Formula  Space group  Method  Remark  Result  observed
MnCu₇ intermetallic  Fm3̄m, no. 225  r2SCAN  -  largest local moment 3.89 μ_B; spontaneous magnetization 0.00 T; absolute value of the spin polarization at E_F 0.00 %; ferromagnetic stabilization energy relative to the lowest competing magnetic order -39 meV per magnetic atom  -
manganese palladium hydride MnPd₅H₄  Cmmm, no. 65  r2SCAN  -  largest local moment 3.98 μ_B; spontaneous magnetization 0.00 T; absolute value of the spin polarization at E_F 0.00 %; ferromagnetic stabilization energy relative to the lowest competing magnetic order -12 meV per magnetic atom  -
MnGa2Al6  P-62m  r2SCAN  -  largest local moment 2.82 μ_B; spontaneous magnetization 0.22 T; absolute value of the spin polarization at E_F 0.00 %; ferromagnetic stabilization energy relative to the lowest competing magnetic order 42 meV per magnetic atom  -
bismuth nickel oxide BiNiO₃  P2₁/c, no. 14  r2SCAN  the magnetic order is undecided  largest local moment 1.39 μ_B; spontaneous magnetization 0.21 T; absolute value of the spin polarization at E_F 22 %; ferromagnetic stabilization energy relative to the lowest competing magnetic order 2 meV per magnetic atom  BiNiO3 (P-1): ordered moment 1.76 μB (for Ni, 5 K, neutron powder diffraction)
zinc vanadium oxide Zn₂VO₄  Imma, no. 74  r2SCAN  -  largest local moment 0.77 μ_B; spontaneous magnetization 0.00 T; ferromagnetic stabilization energy relative to the lowest competing magnetic order -16 meV per magnetic atom  -
scandium iron phosphide ScFeP  Pnma, no. 62  r2SCAN  -  largest local moment 2.44 μ_B; spontaneous magnetization 0.54 T; absolute value of the spin polarization at E_F 69 %; ferromagnetic stabilization energy relative to the lowest competing magnetic order 48 meV per magnetic atom  -
Li₂NiP₂O₇  P2₁, no. 4  r²SCAN+U  -  largest local moment 1.73 μ_B; spontaneous magnetization 0.00 T; ferromagnetic stabilization energy relative to the lowest competing magnetic order -3 meV per magnetic atom  -
Co2CuGe2  Pmma  r2SCAN  -  largest local moment 0.76 μ_B; spontaneous magnetization 0.16 T; absolute value of the spin polarization at E_F 0.00 %; ferromagnetic stabilization energy relative to the lowest competing magnetic order 8 meV per magnetic atom  -
magnesium vanadium oxide Mg₃VO₆  R3̄, no. 148  r2SCAN  -  largest local moment 0.23 μ_B; spontaneous magnetization 0.11 T; absolute value of the spin polarization at E_F 100 %; ferromagnetic stabilization energy relative to the lowest competing magnetic order 81 meV per magnetic atom  -
gallium vanadium oxide GaV₃O₈  Cm, no. 8  HSE06  -  largest local moment 0.70 μ_B; spontaneous magnetization 0.00 T; ferromagnetic stabilization energy relative to the lowest competing magnetic order -19 meV per magnetic atom  -
nickel vanadium oxide Ni₄V₆O₁₅  C2/c, no. 15  r2SCAN  -  largest local moment 1.53 μ_B; spontaneous magnetization 0.00 T; ferromagnetic stabilization energy relative to the lowest competing magnetic order -56 meV per magnetic atom  -
FeScW2O8  P-1  r²SCAN+U  -  largest local moment 3.39 μ_B; spontaneous magnetization 0.00 T; ferromagnetic stabilization energy relative to the lowest competing magnetic order -10.2 meV per magnetic atom  -
Ba₂CoSi₂O₇  C2/c, no. 15  r²SCAN+U  -  largest local moment 2.52 μ_B; spontaneous magnetization 0.00 T; ferromagnetic stabilization energy relative to the lowest competing magnetic order -3 meV per magnetic atom  -
MnFeCo₂ intermetallic  Fm3̄m, no. 225  r2SCAN  -  largest local moment 3.15 μ_B; spontaneous magnetization 2.31 T; absolute value of the spin polarization at E_F 21 %; ferromagnetic stabilization energy relative to the lowest competing magnetic order 259.9 meV per magnetic atom  -
iron nickel boride Fe₂NiB  Pnma, no. 62  r2SCAN  -  largest local moment 2.51 μ_B; spontaneous magnetization 1.55 T; absolute value of the spin polarization at E_F 36 %; ferromagnetic stabilization energy relative to the lowest competing magnetic order 109 meV per magnetic atom  -
K2LiRuH6  P-3m1  r2SCAN  the magnetic order is undecided  largest local moment 0.51 μ_B; spontaneous magnetization 0.08 T; ferromagnetic stabilization energy relative to the lowest competing magnetic order 0.0 meV per magnetic atom  -
tantalum vanadium oxide TaVO₄  I4₁md, no. 109  HSE06  -  largest local moment 1.54 μ_B; spontaneous magnetization 0.35 T; ferromagnetic stabilization energy relative to the lowest competing magnetic order 3 meV per magnetic atom  -
Y4Co  Fdd2  r2SCAN  the magnetic order is undecided  largest local moment 0.13 μ_B; spontaneous magnetization 0.07 T; absolute value of the spin polarization at E_F 44 %; ferromagnetic stabilization energy relative to the lowest competing magnetic order 2 meV per magnetic atom  -
barium nickel tungsten oxide Ba₂NiWO₆  Fm3̄m, no. 225  r²SCAN+U  -  largest local moment 1.73 μ_B; spontaneous magnetization 0.00 T; ferromagnetic stabilization energy relative to the lowest competing magnetic order -12 meV per magnetic atom  ordered moment 2.3 μB (perovskite, for Ni, neutron diffraction)
Fe5Ge2  R-3m  r²SCAN+rVV10  -  largest local moment 2.81 μ_B; spontaneous magnetization 1.67 T; absolute value of the spin polarization at E_F 12 %; ferromagnetic stabilization energy relative to the lowest competing magnetic order 96 meV per magnetic atom  -
potassium manganese sulfide KMn₃S₆  P3̄m1, no. 164  r²SCAN+rVV10  the magnetic order is undecided  largest local moment 3.43 μ_B; spontaneous magnetization 0.62 T; absolute value of the spin polarization at E_F 100 %; ferromagnetic stabilization energy relative to the lowest competing magnetic order 2 meV per magnetic atom  -
TiMn2  P63/mmc  r2SCAN  -  largest local moment 2.85 μ_B; spontaneous magnetization 0.00 T; absolute value of the spin polarization at E_F 0.00 %  -
yttrium nickel phosphide YNiP₂  Pnma, no. 62  r2SCAN  -  largest local moment 0.07 μ_B; spontaneous magnetization 0.02 T; absolute value of the spin polarization at E_F 4 %  -
lanthanum magnesium molybdenum oxide La₄MgMo₂O₁₂  P1̄, no. 2  HSE06  -  largest local moment 0.46 μ_B; spontaneous magnetization 0.00 T; ferromagnetic stabilization energy relative to the lowest competing magnetic order -2 meV per magnetic atom  -
Co₂WAl intermetallic  Fm3̄m, no. 225  r2SCAN  -  largest local moment 1.37 μ_B; spontaneous magnetization 0.68 T; absolute value of the spin polarization at E_F 88 %; ferromagnetic stabilization energy relative to the lowest competing magnetic order 101 meV per magnetic atom  -
Cu₃SiO₄  I4̄2m, no. 121  r²SCAN+U  -  largest local moment 0.55 μ_B; spontaneous magnetization 0.00 T; ferromagnetic stabilization energy relative to the lowest competing magnetic order -4 meV per magnetic atom  -
NiO  Fm-3m  r²SCAN+U+rVV10  -  largest local moment 1.66 μ_B; spontaneous magnetization 0.00 T; ferromagnetic stabilization energy relative to the lowest competing magnetic order -113 meV per magnetic atom  ordered moment 1.9 μB (rhombohedrally distorted rocksalt, antiferromagnetic, for Ni, 7.7 K, neutron powder diffraction)
β-Ti3Au  Pm-3n  r2SCAN  -  largest local moment 0.28 μ_B; spontaneous magnetization 0.00 T; absolute value of the spin polarization at E_F 0.00 %; ferromagnetic stabilization energy relative to the lowest competing magnetic order -4 meV per magnetic atom  -
Ca2Fe7O11  C2/m  r²SCAN+U  -  largest local moment 3.88 μ_B; spontaneous magnetization 0.00 T; ferromagnetic stabilization energy relative to the lowest competing magnetic order -89 meV per magnetic atom  -
ε-Fe₅Al₈  -  r2SCAN  -  largest local moment 2.39 μ_B; spontaneous magnetization 0.00 T; absolute value of the spin polarization at E_F 0.00 %; ferromagnetic stabilization energy relative to the lowest competing magnetic order -31 meV per magnetic atom  -
Ti4AlBi2  I4/mcm  r2SCAN  -  largest local moment 0.73 μ_B; spontaneous magnetization 0.31 T; absolute value of the spin polarization at E_F 18 %; ferromagnetic stabilization energy relative to the lowest competing magnetic order 8 meV per magnetic atom  -
CaFe₂Si₄O₁₂  C2, no. 5  r²SCAN+U  -  largest local moment 4.06 μ_B; spontaneous magnetization 0.00 T; ferromagnetic stabilization energy relative to the lowest competing magnetic order -8 meV per magnetic atom  -